First-principles data

formula & space group & system & functional & remark & cell volume per atom [Å3/atom] & experiment \\
\hline
trigonal Cd$_{4}$S$_{3}$Se & #156 & (0001) biaxial strain, ε = -1.5% & PBE+D3(BJ) & - & 25.4 & - \\
tetragonal CuAl$_{3}$ & #123 & - & EAM (force field) & - & 15.5 & - \\
tetragonal SrCaVO$_{4}$ & #107 & under uniaxial strain of -0.8% in the [001] direction & PBEsol & - & 12.2 & - \\
monoclinic AgCuPdSn & #6 & (100) biaxial strain, ε = +2.4% & SevenNet-0 (machine-learned potential) & - & 17.0 & - \\
K2ClBr & R-3m & -1.5% uniaxial strain along [11-20] & SevenNet-l3i5+D3(BJ) (machine-learned potential) & - & 32.8 & - \\
trigonal WTaSe$_{4}$ & #164 & - & rVV10 & - & 22.2 & - \\
Pb4SnSe5 & R-3m & - & MACE-MPA-0 (machine-learned potential) & - & 29.7 & - \\
HfZrCl8 & P2 & +1.5% biaxial strain in the (001) plane & PET-OMAD-S+D3(BJ) (machine-learned potential) & - & 26.1 & - \\
cubic NiFe$_{2}$O$_{4}$ (nickel ferrite) & #227 & at a pressure of 5 GPa & rigid-ion Morse (force field) & - & 10.0 & - \\
O3-NaRhO$_{2}$ & - & - & MACE-MPA-0+D3(BJ) (machine-learned potential) & - & 10.9 & volume 10.75 Å³/atom (diffraction) \\
monoclinic Ge$_{3}$Sn$_{3}$N$_{8}$ & #6 & - & r2SCAN & - & 14.3 & - \\
rhombohedral AlFeO$_{3}$ & #161 & - & MACE-MPA-0 (machine-learned potential) & not the ground state & 9.7 & AlFeO3 (Pna21): volume 9.82 Å³/atom (30 K, diffraction) \\
K2RuCl3Br3 & R3m & - & PET-OMat-S (machine-learned potential) & - & 30.1 & - \\
tetragonal Ti$_{2}$Cd & #139 & - & PBE & - & 18.5 & volume 18.36 Å³/atom (diffraction) \\
SnGe3Se4 & Cmmm & - & PET-OMat-S (machine-learned potential) & - & 24.0 & - \\
monoclinic W$_{12}$Pt$_{2}$AgAl & #10 & - & PBE & - & 16.0 & - \\
BiSbSeTe2 & C2/m & +1.5% biaxial strain in the (100) plane & PET-MAD-S 1.6+D3(BJ) (machine-learned potential) & - & 32.3 & - \\
ordered W$_{0.5}$Mo$_{0.5}$P$_{1.5}$Sb$_{0.5}$ & Cm & - & BLYP & - & 17.8 & - \\
rhombohedral BTO & #160 & at a pressure of 3 GPa & PBE & - & 13.2 & BaTiO3 (R3m) at ambient pressure: volume 12.85 Å³/atom (diffraction) \\
trigonal CrSeTe & #156 & - & optB88-vdW & - & 24.2 & - \\
orthorhombic Fe$_{14}$CoNi & #65 & (001) biaxial strain, ε = -1.5% & PBE & - & 11.3 & - \\
trigonal GaAlN$_{2}$ & #156 & (0001) biaxial strain, ε = +1% & SevenNet-l3i5 (machine-learned potential) & - & 11.3 & - \\
orthorhombic TiSi$_{2}$ (titanium disilicide) & #71 & - & PET-OMAD-S (machine-learned potential) & - & 13.8 & TiSi2 (Fddd): volume 14.14 Å³/atom (diffraction) \\
rhombohedral Al$_{2}$AsP & #160 & (11-20) biaxial strain, ε = +1.5% & GFN1-xTB (tight binding) & - & 21.9 & - \\